- triclinic AlSc2YN4 (P1, No. 1): MACE-MPA-0 (machine-learned potential) average volume per atom 12.0 Å3/atom
- monoclinic PbSnSi3CGe4 (Cm, No. 8): DFT (r2SCAN) average volume per atom 21.6 Å3/atom
- YScIn2N4 (Pmm2): PET-OMat-S+D3(BJ) (machine-learned potential) average volume per atom 12.8 Å3/atom
- B31 nickel monosilicide: PET-OMat-S (machine-learned potential) average volume per atom 12.1 Å3/atom; vs experiment: volume 12.09 Å³/atom (diffraction)
- tetragonal Pb4SeSTe2 (P4/mmm, No. 123): DFT (r2SCAN) average volume per atom 31.7 Å3/atom
- hexagonal molybdenum disilicide: DFT (PBEsol) average volume per atom 13.3 Å3/atom; vs experiment: MoSi2 (I4/mmm): volume 13.42 Å³/atom (diffraction)
- orthorhombic silver sulfide (Ag2S) (Cmcm, No. 63): DFT (PBE) average volume per atom 22.6 Å3/atom; vs experiment: Ag2S (P21/c): volume 18.90 Å³/atom (diffraction)
- monoclinic ordered Hf0.75Zr0.25S2 (P2/m, No. 10): PBE+D3(BJ) average volume per atom 21.7 Å3/atom
- TiNiCuZn (P4mm): PET-OMat-S (machine-learned potential) average volume per atom 13.3 Å3/atom
- triclinic SnGe2SiO8 (P-1, No. 2): DFT (PBEsol) average volume per atom 9.7 Å3/atom
- tetragonal diplatinum silicide (Pt2Si) (I4/mmm, No. 139): r²SCAN+D3(BJ)-ATM average volume per atom 15.3 Å3/atom; vs experiment: volume 15.49 Å³/atom (diffraction)
- orthorhombic Sn8AuPt (C222, No. 21): DFT (PBE) average volume per atom 25.4 Å3/atom
- orthorhombic IrCdO3 (Cmcm, No. 63): DFT (PBE) average volume per atom 11.8 Å3/atom
- monoclinic CuAl (P21/m, No. 11): MACE-MPA-0 (machine-learned potential) average volume per atom 13.8 Å3/atom; vs experiment: CuAl (C2/m): volume 14.03 Å³/atom (diffraction)
- monoclinic ordered In0.25Ga0.75P (Cm, No. 8): DFT (PBEsol) average volume per atom 21.3 Å3/atom
- monoclinic Al3Ag (P2/c, No. 13): PET-OMAD-S (machine-learned potential) average volume per atom 16.3 Å3/atom